Calculated properties

Formula & Space group & Case & Functional & Remark & Result & expt. \\
\hline
SrPbO₃ (strontium plumbate) & #74 & - & GGA-PBEsol & - & CBM effective mass 0.42 m₀ & - \\
Al₉Fe₂Ba & #191 & Alᵢ⁰ defect, 24-site supercell & GGA-PBEsol & - & average DOS within approximately ±0.4 eV of the Fermi level 0.436 states/eV per atom & - \\
TaAl & Cmmm & (010) surface, 14.8 Å film & GGA-PBE & - & average DOS within approximately ±0.2 eV of the Fermi level 0.517 states/eV per atom & - \\
PdPtSe₂S₂ & #14 & Se_S⁰ defect, 24-site supercell & rev-vdW-DF2 & - & mean radial shift ⟨Δr⟩ of the defect's first neighbours (negative if inward) 0.049 Å; max. displacement of host atoms 0.073 Å & - \\
HfSr₂O₄ & #138 & Va_O⁰ defect (site 3 of 3), 28-atom supercell, elemental reference states & MACE-MPA-0+D3(BJ) (machine-learned potential) & - & energy of formation 7.00 eV & - \\
GeSi₂C₂Sn & #156 & - & GGA-PBEsol & doubtful & average DOS within approximately ±0.4 eV of the Fermi level 0.123 states/eV per atom & - \\
Pb₆S₃Se₂Te & #12 & - & GGA-PBE & doubtful & CBM effective mass 0.12 m₀ & - \\
NiPtSi₂ (100) surface & #31 & 10.5 Å thick & r²SCAN & doubtful: it includes the strain energy of another functional's geometry & specific surface energy 1.74 J m-2 & - \\
Fe (iron) & #225 & (111) surface plane, 9.8 Å thick & GGA-PBEsol & doubtful & average DOS within approximately ±0.2 eV of the Fermi level 1.816 states/eV per atom & - \\
AlN (aluminum nitride) & #216 & - & PET-OMat-S+D3(BJ) (machine-learned potential) & - & atomic volume 10.4 Å³ per atom & AlN (P63mc): volume 10.43 Å³/atom (diffraction) \\
Al₁₀MoW & #149 & In_Al defect (site 5 of 5), 1 out of 30 & GGA-PBEsol & - & length of lattice vector a 4.905 Å; c-axis length 8.849 Å; mean dopant-site bond length (CN = 12) 2.835 Å; atomic volume change ΔΩ/Ω_0 1.323 % & - \\
SnNi₂Sc₂Te & #160 & Hᵢ⁰ defect, 24-atom supercell, elemental reference states & GGA-PBE & doubtful: it includes the strain energy of another functional's geometry & energy of formation 0.64 eV & - \\